| compound | symmetry | system | theory | remark | formation enthalpy [eV per atom] | lab value |
|---|---|---|---|---|---|---|
| HfWMn₄ intermetallic | F4̄3m | - | RPA@r²SCAN | - | -0.12 | - |
| chromium copper zinc nitride (CrCu₂ZnN) | P4/mmm | - | r2SCAN meta-GGA | doubtful | 0.07 | - |
| AlLiF6 | Fm-3m | - | r2SCAN meta-GGA | doubtful: a missing or small moment may come from starting with too little spin, or none | -2.49 | - |
| MoCo3Si4 | R3 | - | LAK | doubtful: it includes the strain energy of another functional's geometry | -0.12 | - |
| Pb3Cu2O5 | Immm | - | TM | doubtful: it includes the strain energy of another functional's geometry | -0.87 | - |
| CaIn₂GeO₆ | R3̄ | R-3 order with 20% unlike pairs | r²SCAN-L | doubtful: it includes the strain energy of another functional's geometry | -2.03 | - |
| NiRh₂Al₃ intermetallic | P3̄m1 | - | DFT (PBEsol) | - | -0.91 | - |
| Nb₂Rh₂GaBi intermetallic | I4̄2d | - | MACE-MPA-0 (machine-learned potential) | - | -0.24 | - |
| magnesium nickel arsenide (MgNi₆As₄) | P6̄m2 | - | BEEF-vdW | - | -0.27 | - |
| titanium cobalt germanide (TiCo₂Ge) | Pm3̄m | - | DFT (PBEsol) | - | -0.39 | TiCo2Ge (Fm-3m): formation enthalpy = -237 kJ/mol (give or take 0.039, at 298 K, by direct synthesis calorimetry) |
| Ta2B | I4/mcm | - | DFT (PBEsol) | - | -0.56 | - |
| La₆BiSbO₆ | Cm | - | DFT (PBEsol) | - | -2.87 | - |
| Nb₂PtAl₃ intermetallic | P6₃/mmc | - | r2SCAN meta-GGA | - | -0.78 | - |
| W₆Ru₇ intermetallic | R3̄m | - | PET-OMat-S (machine-learned potential) | - | 0.17 | - |
| Ca₂MgHg₄Ga₃ intermetallic | P4̄m2 | - | DFT (PBEsol) | - | -0.37 | - |
| indium bismuth telluride (InBi₂Te₄) | Pbam | - | HSE06 hybrid DFT | doubtful: it includes the strain energy of another functional's geometry | -0.16 | - |
| L10-ordered FeAu | - | - | DFT (PBEsol) | - | 0.18 | - |
| Hf5In4Al | P4/mmm | - | DFT (PBEsol) | - | -0.27 | - |
| GeSb₂S₄ | I4̄m2 | - | r²SCAN+SOC | doubtful: it includes the strain energy of another functional's geometry | -0.15 | - |
| zirconium niobium nitride (ZrNb₄N₅) | C2/m | - | r2SCAN meta-GGA | - | -1.34 | - |
| ordered Mg₂AgAu₂In₀.₅Ga₀.₅ | P2/m | - | r2SCAN meta-GGA | - | -0.39 | - |
| molybdenum copper sulfide (MoCu₃S₄) | Ima2 | - | SevenNet-0 (machine-learned potential) | doubtful: it relaxed to a cell whose proportions differ from the given one's by over 8% | -0.29 | - |
| MnFe₂Ni intermetallic | P4/mmm | - | r2SCAN meta-GGA | doubtful | 0.01 | - |
| CaGdSeS | P4mm | - | r2SCAN meta-GGA | not the ground state | -2.23 | - |
| Hf₄Pt₃Au intermetallic | Pm | - | DFT-LDA | doubtful: it includes the strain energy of another functional's geometry | -0.98 | - |
| Al6Sb5As | Cm | - | DFT (PBEsol) | - | -0.15 | - |
| Co₄Ga₃Pb intermetallic | R3̄m | - | AM05 | doubtful: it includes the strain energy of another functional's geometry | -0.08 | - |
| Nb₂CoAl₃ intermetallic | Cmmm | - | DFT-LDA | doubtful: it includes the strain energy of another functional's geometry | -0.27 | - |
| ZrOs2Sn | Fm-3m | - | PET-OMat-S (machine-learned potential) | - | -0.23 | - |
| cubic LaAlO₃ | Pm3̄m | - | RPA@r²SCAN | - | -3.63 | La2Al2O6 (R-3c): formation enthalpy = -3588 kJ/mol (298 K) |
| Sn5Ge3Pb4 | P3m1 | - | MACE-MPA-0 (machine-learned potential) | - | 0.15 | - |
| ordered Hf₂Fe₂CuRhAl₀.₅In₁.₅ | Fmm2 | - | PET-OMat-S (machine-learned potential) | not the ground state | -0.30 | - |